- Sc<sub>2</sub>In<sub>2</sub>GaN<sub>5</sub> [R-3m]: r²SCAN atomic volume 11 Å^3/atom
- CdInAlSe<sub>3</sub>Te [P1]: GGA-PBEsol atomic volume 28 Å^3/atom
- La<sub>2</sub>PdCuAl<sub>4</sub> [Amm2]: N12 atomic volume 20 Å^3/atom
- beryllium selenide [P4<sub>2</sub>/mnm], +2% uniaxial strain along [001]: GGA-PBEsol atomic volume 18 Å^3/atom
- KRbLi<sub>2</sub>Te<sub>2</sub> [P4mm]: optPBE-vdW atomic volume 32 Å^3/atom
- Hg<sub>3</sub>Cu [Pm-3m]: HSE atomic volume 20 Å^3/atom
- 6H-SiC [P63mc], +1% biaxial strain in the (10-10) plane: r2SCAN+D4 atomic volume 10 Å^3/atom; vs experiment: unstrained SiC (6-layer polytype, P63mc): volume = 10.36 Å³/atom (diffraction)
- hcp indium [P6<sub>3</sub>/mmc]: TM atomic volume 25 Å^3/atom; vs experiment: In (I4/mmm): volume = 25.49 Å³/atom (diffraction)
- MgAl5 [P-6m2]: PBEsol+D3 atomic volume 17 Å^3/atom
- NbRuGe [P-6m2]: SG4 atomic volume 15 Å^3/atom
- ZrV<sub>3</sub> [Fm-3m]: PET-MAD-S 1.6 (machine-learned potential) atomic volume 16 Å^3/atom
- Cs<sub>2</sub>NaIrCl<sub>6</sub> [Fm-3m]: r2SCAN+D3(BJ) atomic volume 27 Å^3/atom
- InAlGa2Sb4 [I-4]: r²SCAN atomic volume 30 Å^3/atom
- Be<sub>2</sub>Zn<sub>2</sub>TeS<sub>3</sub> [Pm]: r2SCAN+SOC atomic volume 19 Å^3/atom
- stannite Cu2CdSnSe4 [I-42m], +3% uniaxial strain along [001]: HSEsol atomic volume 24 Å^3/atom; vs experiment: unstrained Cu2CdSnSe4 (I-42m): volume = 24.26 Å³/atom (diffraction)
- chalcopyrite AgAlSe2 [I-42d], -1% uniaxial strain along [100]: r2SCAN+D4 atomic volume 24 Å^3/atom; vs experiment: unstrained AgAlSe2 (I-42d): volume = 23.83 Å³/atom (diffraction)